Simulation summary

Calculations on the neutral $\mathrm{F_{i}}$ defect in BaIrRhO$_{6}$ in P312 (27-atom supercell, referenced to the pure elements) with TM (remark: doubtful: it includes the strain energy of another functional's geometry) yield a defect formation energy of -1.23 eV.
Calculations on the $\mathrm{Zr_{La}}$ defect in LaIrPdAs$_{2}$ in P4/nmm (on 1 of 8 sublattice sites) with r²SCAN yield a lattice constant a of 4.403 Å, a lattice constant c of 9.812 Å, a mean distance from the doped site to its 18 nearest neighbours of 3.318 Å and a change in volume per atom of -1.134 %.
Calculations on the $\mathrm{Ga_{Zn}}$ defect in ilmenite-type zinc metasilicate in R-3 (on 1 of 8 sublattice sites) with r²SCAN+D3(BJ)-ATM yield a substitution energy of 2.13 eV.
With LDA, we obtain for CoGe in Pnma a calculated band gap of 0.00 eV. When CoGe (P213) is measured, the band gap is 0 eV (metallic, no gap).
With r²SCAN, we obtain for the neutral $\mathrm{Ge_{Ga}}$ defect (5-fold site) in Ba$_{2}$CuGa$_{3}$Ge$_{4}$ in P-4m2 (supercell of 30 atoms) a density of states within about 0.4 eV of the Fermi level of 0.299 states/eV per atom.
With r²SCAN, we obtain for a (001)-oriented film of Zr$_{3}$As$_{2}$ (approximately 10 Å thick) a work function of 3.96 eV.
Calculations on a (11-20) slab of Ba$_{2}$RhNi$_{2}$ in R-3m (8.5 Å slab) with HISS yield a density of states within about 0.2 eV of the Fermi level of 0.583 states/eV per atom.
With HSE06, we obtain for AuAl in I4/mcm a density of states within about 0.2 eV of the Fermi level of 0.263 states/eV per atom.
Calculations on Co$_{4}$PtNi$_{4}$ in I4/mmm with PET-OMat-S (machine-learned potential) yield an elastic constant C44 of 139.8 GPa, a Poisson's ratio (Hill average) of 0.280, a longitudinal speed of sound in a polycrystal of 5.476 km/s, a transverse speed of sound in a polycrystal of 3.026 km/s and an elastic Debye temperature of 446.0 K.
Calculations on the $\mathrm{Zn_{Al}}$ defect (next to 6 Ni) in Pt$_{2}$Ni$_{2}$Cu$_{2}$Al$_{9}$ in P-3m1 (on 1 of 27 sublattice sites) with GAM yield a density of states within about 0.4 eV of the Fermi level of 0.242 states/eV per atom.
With PBEsol+DMFT, we obtain for the $\mathrm{Ti_{Hf}}$ defect in KCuHfS$_{3}$ in Cmcm (on 1 of 6 sublattice sites) a largest lasting moment of a d shell in the paramagnet of 0.039 μB and a largest instantaneous moment of a d shell of 1.409 μB.
Calculations on the neutral $\mathrm{Cd_{Mg}}$ defect (next to 3 S and 1 Se) in Mg$_{3}$Cd$_{3}$S$_{2}$Se$_{4}$ in P3m1 (36-atom supercell, referenced to the pure elements) with SevenNet-l3i5+D3(BJ) (machine-learned potential) yield a defect formation energy of 1.55 eV.
With PBEsol, we obtain for Sc2Ge2Te5 in Cm a bulk modulus of 44 GPa.
With LDA, we obtain for the neutral $\mathrm{Va_{S}}$ defect (site 1 of 2) in a sheet of Mo$_{3}$S$_{2}$Se$_{4}$ (supercell of 27 atoms) a calculated widest gap near the Fermi level of 0.767 eV and a calculated gap between filled and empty levels of 0.767 eV.
Calculations on Sb$_{6}$S$_{2}$Te$_{7}$ in P-1 with LDA yield a calculated gap between filled and empty levels of 0.090 eV.
Calculations on the neutral $\mathrm{Sc_{Rh}}$ defect in ScRhCu$_{4}$ in F-43m (supercell of 24 atoms) with rev-vdW-DF2 yield a density of states within about 0.4 eV of the Fermi level of 0.626 states/eV per atom.
Calculations on Hf2Zr3TiFeSe2 in Cm with PET-OMat-S (machine-learned potential) yield a volume of 18.7 Å³/atom.
With r²SCAN+rVV10, we obtain for the $\mathrm{Si_{Bi}}$ defect (site 2 of 3) in nevskite (bismuth monoselenide) (16.7% Si-doped) a lattice constant a of 4.064 Å, a lattice constant c of 23.55 Å, a mean distance from the doped site to its 6 nearest neighbours of 2.759 Å and a change in volume per atom of -6.628 %.
With PBEsol, we obtain for a (110) slab of Ru$_{2}$Ni$_{2}$Cu in I4/mmm (3.7 Å slab) a work function of 5.06 eV.
Calculations on the neutral $\mathrm{Va_{Ru}}$ defect (next to 4 Nb and 4 Ti) in Ti$_{3}$TaNb$_{2}$Ru$_{6}$ in P-3m1 (supercell of 36 atoms) with r²SCAN yield a density of states within about 0.4 eV of the Fermi level of 0.774 states/eV per atom.
With r²SCAN, we obtain for the neutral $\mathrm{Va_{Ge}}$ defect in Ti$_{6}$FeGe$_{2}$ in P-62m (supercell of 27 atoms) a density of states within about 0.4 eV of the Fermi level of 1.057 states/eV per atom.
Calculations on indium disilicate in C2/m with optB88-vdW yield a calculated widest gap near the Fermi level of 2.905 eV and a calculated gap between filled and empty levels of 2.905 eV.
With HSE06, we obtain for a neutral Na-on-K antisite in KNa2Ag3P2 in R-3m (32-atom cell) a calculated widest gap near the Fermi level of 0.862 eV and a calculated gap between filled and empty levels of 0.862 eV.
Calculations on a (010) slab of ZrPd$_{2}$Si$_{2}$ in Cmc2$_{1}$ (11.2 Å slab) with r²SCAN+D3(BJ)-ATM+SOC yield a density of states within about 0.2 eV of the Fermi level of 0.465 states/eV per atom.